First-principles data

crystal & space group & system & method & remark & result & observed \\
\hline
V3GaC & Cmcm & (130) surface & r2SCAN & - & surface energy per unit area 2.21 J/m² & - \\
Sc5PtBi5PbSr12O36 & P1 & (1 0 0) face & r2SCAN & may be polar & surface energy per unit area 1.21 J/m² & - \\
Zn23Pd3 & P-6 & - & r2SCAN & - & magnetic moment 0.00 Bohr magnetons per atom & - \\
PbS & R-3m & - & rev-vdW-DF2 & - & ρ 7.41 g/cm³; ΔE vs. competing phases 45 meV atom⁻¹ & PbS (cubic, Fm-3m): density 7.6 g/cm³ (298 K) \\
MgCa5Li8Si4N12 & C2/m & - & HSE06 & - & calculated energy band gap 3.93 eV & - \\
Cd2Sr6As2Te5 & R-3m & (0001) face & r2SCAN+rVV10 & - & surface energy per unit area 0.66 J/m² & - \\
Ir2YbGe2 & P4/nmm & (1 1 2) face & r2SCAN & - & surface energy per unit area 1.37 J/m² & - \\
Al35O3N33 & P3m1 & - & r2SCAN & - & heat of formation -1.73 eV per atom & - \\
RuZnN2 & I-42d & - & r2SCAN & - & bulk modulus K 187 GPa & - \\
NaPd2Pt6Si6 & Cmm2 & (001) surface & r2SCAN & - & surface energy per unit area 1.12 J/m² & - \\
Ga2Zn2S5 & P21 & - & HSE06 & - & calculated min. direct gap 3.49 eV; bandgap calculated with spin–orbit coupling (SOC) 3.48 eV & - \\
Lu2SrS4 & Cmcm & - & r2SCAN+rVV10 & - & magnetic moment 0.00 Bohr magnetons per atom & - \\
Ti2Hf2KN5 & C2/m & - & PBEsol & - & modulus of rigidity (G) 118 GPa; Young modulus 292 GPa & - \\
AcY2BaSbTe3 & P4/mmm & - & r2SCAN+rVV10 & - & heat of formation -1.58 eV per atom & - \\
Zn5CuS5Cl & Pmc21 & - & r2SCAN+rVV10 & - & magnetic moment 0.00 Bohr magnetons per atom & - \\
willemite-II Si3N4 & I-43d & H in an interstitial position & r2SCAN & in a cell of 28 atoms & binding energy of a single interstitial H atom -3.40 eV; ΔV_rel(H_i) 2.6 Å3 & - \\
YCa2KTe4 & Cmmm & - & HSE06 & - & calculated min. direct gap 2.11 eV; bandgap calculated with spin–orbit coupling (SOC) 1.82 eV & - \\
Zn2Rb2O3 & P21/c & - & HSE06 & - & calculated min. direct gap 3.05 eV; bandgap calculated with spin–orbit coupling (SOC) 3.05 eV; ρ 5.20 g/cm³; ΔE vs. competing phases 57 meV atom⁻¹ & - \\
Ru7Tb4Si6 & Im-3m & - & r2SCAN & - & ρ 8.96 g/cm³; ΔE vs. competing phases 166 meV atom⁻¹; density of states at the Fermi energy 0.51 per eV per atom & - \\
Ba4GeO3 & P21/m & (101) surface & RPBE & on (101), N next to Ba, H to Ba and O & DFT-RPBE NH3 dissociation barrier relative to the adsorbed molecule 0.33 eV; DFT-RPBE transition state energy for dissociative chemisorption of NH3 -0.11 eV & - \\
ilmenite SnCdO3 & - & start: r²SCAN & G0W0@r2SCAN & - & minimum direct gap from r²SCAN-based G₀W₀ 3.24 eV; direct QP gap minus fundamental QP gap (G_0W_0 from r2SCAN) 0.11 eV & band gap 3.07 eV (ilmenite) \\
Bi2K6O & C2/c & - & r2SCAN+rVV10 & - & ρ 3.62 g/cm³; ΔE vs. competing phases 36 meV atom⁻¹; cohesive energy 2.24 eV per atom & - \\
Sc2Ni & Fd-3m & compare: structure & RPBE & - & RPBE equilibrium volume 19.17 Å3/atom; energy of formation E_f at the RPBE level -0.346 eV per atom & - \\
AgBaP & P63/mmc & - & r2SCAN+rVV10 & - & cell volume per atom 25.7 Å3/atom & volume 25.76 Å³/atom (diffraction) \\
Co3FeSb4 & C2/m & (0 0 1) face & r2SCAN & - & workfunction 4.59 eV & - \\
Ba19Se21 & C2/m & - & HISS & - & HISS-predicted energy gap 2.01 eV; calculated HISS minimum direct gap minus fundamental gap 0.33 eV & - \\
WNb4CN4 & Amm2 & (0 0 1) face & r2SCAN & - & surface energy per unit area 2.87 J/m² & - \\
monoclinic Ni4B3 & - & (1 1 -1) face & the study of adsorption in HSE06 (starting from r2SCAN's structures) & - & DFT-HSE06 adsorption energy of atomic oxygen -0.33 eV; DFT-HSE06 adsorption energy of atomic nitrogen -0.70 eV; HSE06 adsorption energy difference ΔE_N* − ΔE_O* -0.37 eV & - \\
Re3InN6 & P6322 & - & r2SCANh & - & heat of formation -0.14 eV per atom & - \\
Al2Cd3BaSi2O10F2 & C2 & - & HSE06 & - & calculated energy band gap 4.54 eV & - \\
Sc2Y2SrSi2S & P4/mmm & - & r2SCAN & - & bulk modulus K 68 GPa & - \\
BeNi4Ta & I4/mmm & - & r2SCAN & - & calculated energy band gap 0.00 eV & - \\